Simulation summary

1. chalcopyrite BeSiAs$_{2}$ (I-42d), (110) slab, 15.1 Å film: WC EA 4.77 eV
2. tetragonal BaSnF4, nanosheet, 2 layers: PBEsol+D3(BJ) EA 2.27 eV
3. orthorhombic ordered W$_{0.5}$Mo$_{0.5}$O$_{3}$ (Pmn2$_{1}$), 2D form, 2 layers: rev-vdW-DF2 EA 7.81 eV
4. orthorhombic Au$_{2}$O$_{3}$ (Fdd2), (010) slab, 9.6 Å film: PBEsol EA 6.34 eV
5. rhombohedral GeS (R3m), (11-20) slab, 22.6 Å film: BLYP EA 3.71 eV; vs measured: GeS (Pnma): electron affinity 4.11 eV (photoemission ionisation energy minus band gap)
6. ε-InSe, 2D form, 2 layers: r²SCAN+rVV10 EA 4.51 eV; vs measured: InSe (layered, R3m): electron affinity 4.45 eV (few layers)
7. rhombohedral ordered InP$_{0.5}$As$_{0.5}$ (R3m), (11-20) slab, 8.6 Å film: PBE+D3(BJ) EA 3.80 eV
8. rhombohedral Bi$_{2}$Te$_{3}$ (R-3m), 2D form, 1 layer: PBE+D3 EA 4.45 eV; vs measured: Bi2Te3 (R-3m): electron affinity 5.2 eV